First-principles data

formula & symmetry & system & functional & remark & result & measured \\
\hline
AlCu4GaMnZn & P4/mmm & - & GGA-PBEsol & - & volume per atom 12.5 Å3/atom & - \\
La4In5S13 & Pbam & - & DFT-LDA & - & electronic DOS in a window of about ±0.4 eV centered on the Fermi energy 0.154 states/eV per atom & - \\
AsBiCd2Cs2 & P4mm & - & PET-OMAD-S (machine-learned potential) & - & C44 10.65 GPa; Poisson's ratio (Voigt–Reuss–Hill average) 0.234; longitudinal sound velocity vl (polycrystalline) 2.345 km s⁻¹; polycrystalline transverse sound velocity 1.381 km s⁻¹; θD^el 141.0 K & - \\
Bi2CoO6 & P-31m & - & r2SCAN+SOC & - & electronic DOS in a window of about ±0.2 eV centered on the Fermi energy 0.263 states/eV per atom; maximum spin magnetic moment on a single atom 2.725 Bohr magnetons; magnitude of the largest atomic orbital magnetic moment 0.094 Bohr magnetons & - \\
GaLaN8Sc6 & C2/m & - & PET-OMAD-S (machine-learned potential) & - & volume per atom 11.9 Å3/atom & - \\
Ag2CrFS2 & P-3m1 & spins parallel & WC+U & - & maximum spin magnetic moment on a single atom 2.985 Bohr magnetons & - \\
Al3Co4Zn & P4/mmm & - & GGA-PBEsol & - & C33 305.4 GPa; C44 150.7 GPa; Poisson's ratio (Voigt–Reuss–Hill average) 0.240; longitudinal sound velocity vl (polycrystalline) 7.083 km s⁻¹; polycrystalline transverse sound velocity 4.140 km s⁻¹; θD^el 610.1 K & - \\
ClLiO2 & P4_2/ncm & - & r2SCAN+D3(BJ) & - & calculated band-gap energy 3.00 eV & - \\
V2FeGa & Ama2 & - & r2SCAN meta-GGA & - & ΔEf -0.14 eV/atom & - \\
monoclinic GdNbO4 & - & +2% uniaxial strain along [010], other dimensions held & HSE06 hybrid DFT & doubtful: the k-points may have missed a band edge, or a crossing of bands & calculated band-gap energy 5.13 eV & unstrained GdNbO4 (monoclinic fergusonite, C2/c): band gap 4.93 eV (powder, UV-vis diffuse reflectance) \\
Pd3Si4 & C2/m & +2% biaxial strain in the (001) plane, other dimensions held & GGA-PBEsol & - & electronic DOS in a window of about ±0.2 eV centered on the Fermi energy 0.334 states/eV per atom; mean in-plane stress σ∥ (positive = tensile) 5.837 GPa & - \\
HfMgO7Si2 & C2 & - & GGA-PBEsol & - & ΔEf -3.11 eV/atom & - \\
Br4I2Sn3 & P-3m1 & -2% biaxial strain in the (0001) plane & r2SCAN+rVV10 & - & mh* (harmonic average over directions) 1.257 m0; E_strained − E_unstrained 2.858 meV atom⁻¹; mean in-plane stress σ∥ (positive = tensile) -0.627 GPa & - \\
Cs2LiRhF6 & Fm-3m & - & optB88-vdW & - & average electron effective mass 2.64 m0 & - \\
B5In3N5P3 & P3m1 & - & vdW-DF3-opt1 & doubtful: it includes the strain energy of another functional's geometry & ΔEf 0.25 eV/atom & - \\
thortveitite-type As2Mg2O7 & - & +1% uniaxial strain along [010] & HSE06 hybrid DFT & - & absorption edge at α = 10 μm⁻¹ 6.547 eV; reflectivity R(λ = 589 nm) 6.714 %; optical constant n at 589 nm 1.699; extinction coefficient k at 589 nm 0.000; optical constant n at 193 nm 2.026; extinction coefficient k at 193 nm 0.129 & - \\
BaBi2In4 & C2/m & - & r2SCAN meta-GGA & - & ΔEf -0.30 eV/atom & - \\
NaO4RbZn3 & Cm & - & GGA-PBEsol & - & ΔEf -1.44 eV/atom & - \\
AsB3InP3 & Cm & +1% biaxial strain in the (001) plane & GGA-PBEsol & - & volume per atom 15.3 Å3/atom & - \\
Ag2CdSnTe4 & I-42m & - & MGGAC & - & average electron effective mass 0.12 m0 & - \\
Ce2Li2O2STe & Imma & - & MACE-MPA-0 (machine-learned potential) & - & volume per atom 18.8 Å3/atom & - \\
CrIrMn2 & Fm-3m & - & GGA-PBEsol & doubtful; without LO-TO splitting & highest optical phonon frequency at Γ 227 cm⁻¹ & - \\
As2BiK4SbZn4 & I4mm & - & GGA-PBEsol & - & C44 12.83 GPa; Poisson's ratio (Voigt–Reuss–Hill average) 0.248; longitudinal sound velocity vl (polycrystalline) 3.157 km s⁻¹; polycrystalline transverse sound velocity 1.827 km s⁻¹; θD^el 203.1 K & - \\
Al5Cu2 & R-3m & +1.6% biaxial strain in the (0001) plane, other dimensions held & r2SCAN meta-GGA & - & mean nearest-neighbour distance 2.660 Å; smallest first-neighbour distance of copper 2.592 Å; maximum distance from Cu to its first-shell neighbors 2.822 Å & - \\